Computed values

Within GGA-PBE, CoNi3Ge2Si2 in Pm (biaxial ε_∥ = -2.25%, (001) plane) is found to have a lattice constant a of 5.192 Å, a lattice constant b of 3.240 Å, a lattice constant c of 5.971 Å, a density of 7.216 g/cm³, a mean distance to the nearest neighbour of 2.298 Å and a shortest distance from Ge to its first shell of neighbours of 2.315 Å.
HfTaCSi in R3m was studied in r²SCAN, where its lattice constant a equals 3.206 Å, its lattice constant c equals 19.81 Å, its density equals 11.29 g/cm³ and its mean distance to the nearest neighbour equals 2.342 Å.
Within r²SCAN, ThCr2Si2-type BaRh2As2 is found to have a lattice constant a of 4.053 Å, a lattice constant c of 13.03 Å, a density of 7.648 g/cm³, a mean distance to the nearest neighbour of 2.644 Å, a shortest distance from As to its first shell of neighbours of 2.447 Å and a longest distance from As to its first shell of neighbours of 2.447 Å. Experiment gives it a = 4.056, c = 12.797 Å (tetragonal ThCr2Si2 type, 293 K, single crystal X-ray diffraction).
Within rev-vdW-DF2, ordered W0.25Mo0.75S0.75Te1.25 in Pm (biaxial ε_∥ = +1.6%, (001) plane) is found to have a lattice constant a of 5.923 Å, a lattice constant b of 3.447 Å, a lattice constant c of 13.83 Å, a density of 7.095 g/cm³, a mean distance to the nearest neighbour of 2.552 Å and a shortest distance from Mo to its first shell of neighbours of 2.430 Å.
Mo2RhPtAl4 in R-3m (at 12 GPa) was studied in GGA-PBE, where its lattice constant a equals 4.269 Å, its lattice constant c equals 20.89 Å, its density equals 9.034 g/cm³, its mean distance to the nearest neighbour equals 2.586 Å and its mean distance from the Pt site to its 14 nearest neighbours equals 2.792 Å.
Within GGA-PBE, Mn4NiSb2 in I4/mcm is found to have a lattice constant a of 10.02 Å and a lattice constant c of 4.678 Å.
Sr4PtO6 in R-3c (+1% axial strain in the [1-100] direction) was studied in GGA-PBEsol, where its lattice constant a equals 9.760 Å, its lattice constant c equals 11.84 Å, its density equals 6.590 g/cm³, its mean distance to the nearest neighbour equals 2.239 Å, its shortest distance from Sr to its first shell of neighbours equals 2.448 Å and its longest distance from Sr to its first shell of neighbours equals 2.785 Å. In the lab, unstrained Sr4PtO6 (K4CdCl6 type, R-3c) shows a = 9.748, c = 11.879 Å.
Within rev-vdW-DF2, SnReS2Se2 in P3m1 is found to have a lattice constant a of 3.505 Å, a lattice constant c of 12.13 Å, a density of 6.782 g/cm³ and a mean distance to the nearest neighbour of 2.558 Å.
Within GGA-PBEsol, NaSbS3 in R3c is found to have a lattice constant a of 6.761 Å, a lattice constant c of 17.06 Å, a density of 3.554 g/cm³ and a mean distance to the nearest neighbour of 2.515 Å.
HfVO4 in Pc (biaxial ε_∥ = +1%, (001) plane) was studied in GGA-PBEsol, where its lattice constant a equals 4.938 Å, its lattice constant b equals 4.900 Å, its lattice constant c equals 5.249 Å, its density equals 7.725 g/cm³, its mean distance to the nearest neighbour equals 1.904 Å and its shortest distance from V to its first shell of neighbours equals 1.820 Å.
ordered W0.5Mo0.5SSe in P3m1 (biaxial ε_∥ = +1%, (0001) plane) was studied in PBE+D3(BJ), where its lattice constant a equals 3.246 Å, its lattice constant c equals 24.78 Å, its density equals 7.372 g/cm³, its mean distance to the nearest neighbour equals 2.455 Å, its shortest distance from Mo to its first shell of neighbours equals 2.412 Å and its longest distance from Mo to its first shell of neighbours equals 2.529 Å.
Within PBE+U, YW2CoO8 in P2 is found to have a lattice constant a of 5.222 Å, a lattice constant b of 5.835 Å, a lattice constant c of 9.871 Å and a β of the conventional cell of 93.30 °.